## LaZrNO2 (Pmma)
r2SCAN meta-GGA results
formation energy: -2.98 eV/atom

## Sr3GeSe4 (Pm-3m)
revPBE results
average volume per atom: 30.4 Å^3/atom

## AgCu5I6 (Pm, monoclinic), -0.75% [010] uniaxial strain
SevenNet-l3i5 (machine-learned potential) results
average volume per atom: 29.1 Å^3/atom

## LaAlO3 (Imma), +3.6% biaxial strain in the (001) plane, other dimensions held
r2SCAN meta-GGA results
mean nearest-neighbour distance: 2.052 Å
shortest bond length from O to its first coordination sphere: 1.940 Å
largest O–ligand distance in the first coordination shell: 1.975 Å

## Y4Ni9Ge5 (R-3m, rhombohedral)
GGA-PBE results
length of lattice vector a: 5.257 Å
cell parameter along the c axis: 34.57 Å

## Mg2MoN2Cl (P-6m2, hexagonal)
rSCAN results
calculated bandgap: 0.00 eV

## AlB2-type scandium diboride (P6/mmm, hexagonal), uniaxial ε_[1-100] = -1.5%, ε⊥ = 0
GGA-PBE results
lowest zone-center optical phonon frequency (negative if imaginary): 418.3 cm-1

## MgZn3O4 (I-42m, tetragonal), -0.75% biaxial strain parallel to (001)
HSE06@PBE results
calculated direct gap Eg,dir: 2.992 eV
expt.: MgZn3O4 (alloy, P63mc): band gap 3.83 eV (film, optical absorption)

## RuIrNiSi6 (P3m1)
MACE-MPA-0 (machine-learned potential) results
average volume per atom: 14.8 Å^3/atom

## NaNdS2 (R-3m, rhombohedral), +0.5% biaxial strain parallel to (0001)
PET-OMat-S+D3(BJ) (machine-learned potential) results
strain energy per atom: 0.390 meV atom⁻¹
mean biaxial stress (tension positive): 0.534 GPa

## NaMo3O9 (P6/mmm)
PET-OMAD-S (machine-learned potential) results
lowest zone-center optical phonon frequency (negative if imaginary): -130.2 cm-1

## Cd4Te3Se (P-43m, cubic), at the lattice parameters of Hg4Te3Se
r2SCAN meta-GGA results
calculated direct gap Eg,dir: 0.977 eV

## Zr3Si4C3Ge4 (R3m, rhombohedral)
rVV10 results
DOS near EF (about ±0.4 eV): 0.464 states/eV per atom

## Cs2AgBiBr6 (caesium silver bismuth bromide) (P4/mmm, tetragonal), P4/mmm site ordering, fraction of unlike pairs = 67%
GGA-PBEsol results
density: 4.984 g cm⁻³
mean nearest-neighbour distance: 3.030 Å

## Si7C3Ge4 (R3m, rhombohedral)
revTPSS results
remark: doubtful: it includes the strain energy of another functional's geometry
formation energy: 0.27 eV/atom

## TaSi2C3 (Imm2, orthorhombic)
rev-vdW-DF2 results
average volume per atom: 11.6 Å^3/atom

## IrNiCuAl (P4mm)
LAK results
DOS near EF (about ±0.2 eV): 0.606 states/eV per atom
average band velocity magnitude at EF: 3.467 10⁵ m/s

## MgB12C2 (R-3m)
PET-OMAD-S (machine-learned potential) results
formation energy: -0.03 eV/atom

## β-BaCu2S2, -1% [100] uniaxial strain
PET-MAD-S 1.6 (machine-learned potential) results
average volume per atom: 18.9 Å^3/atom
expt.: unstrained BaCu2S2 (Pnma): volume 19.67 Å³/atom (diffraction)

## Mo2S3Se (R3m, rhombohedral), -1% biaxial strain parallel to (0001)
PBE+D3(BJ) results
strain energy per atom: 3.077 meV atom⁻¹
mean biaxial stress (tension positive): -2.697 GPa

## PtCo7Ge7Si (Cm), -1% biaxial strain in the (010) plane
GGA-PBEsol results
largest Co–ligand distance in the first coordination shell: 2.960 Å
perpendicular strain ε⊥ along the (010) normal: 1.612 %

## Li2CoCl4 (Cmmm, orthorhombic), -3% biaxial strain parallel to (001)
MACE-MPA-0 (machine-learned potential) results
average volume per atom: 18.8 Å^3/atom

## BiInO2Te (I4mm)
SevenNet-0 (machine-learned potential) results
lowest zone-center optical phonon frequency (negative if imaginary): -40.40 cm-1

## KLaTi2O6 (Amm2, orthorhombic), at a pressure of 2 GPa
GGA-PBEsol results
remark: doubtful
average volume per atom: 11.7 Å^3/atom

## GeSiO4 (P21/c, monoclinic), uniaxial ε_[001] = +2.25%, ε⊥ = 0
r2SCAN meta-GGA results
harmonic mean of the directional hole effective masses: 1.318 m₀
strain energy per atom: 5.843 meV atom⁻¹
σ_uniaxial (tensile > 0): 10.37 GPa

## YInO3 (yttrium indate) (R3c, rhombohedral)
GGA-PBEsol results
formation energy: -2.60 eV/atom

## Cd3SSe2 (Cm, monoclinic), uniaxial ε_[001] = -1.5%, ε⊥ = 0
r2SCAN meta-GGA results
harmonic mean of the directional hole effective masses: 0.338 m₀
strain energy per atom: 2.030 meV atom⁻¹
σ_uniaxial (tensile > 0): -1.295 GPa

## Nb2Al2CN3 (Cmmm, orthorhombic)
GGA-PBEsol results
DOS near EF (about ±0.2 eV): 0.246 states/eV per atom

## InSe, sheet, +1.2% uniaxial strain in its plane, at right angles to a shortest lattice vector
GGA-PBEsol results
CBM depth below vacuum: 4.58 eV

## Mg2Zn2S3Se (Amm2, orthorhombic), +2% biaxial strain parallel to (100)
optB88-vdW results
electron band mass: 0.18 m₀

## ZrVC2 (P4/mmm, tetragonal)
PET-OMAD-S (machine-learned potential) results
GH: 158.5 GPa
Young's modulus E in the Hill approximation: 393.3 GPa
elastic modulus C11: 463.8 GPa
elastic modulus C12: 184.9 GPa
elastic modulus C13: 104.9 GPa
elastic modulus C33: 556.2 GPa

## ZrRuN2 (P3m1, trigonal), at a pressure of 10 GPa
CHGNet 0.3.0 (machine-learned potential) results
average volume per atom: 11.4 Å^3/atom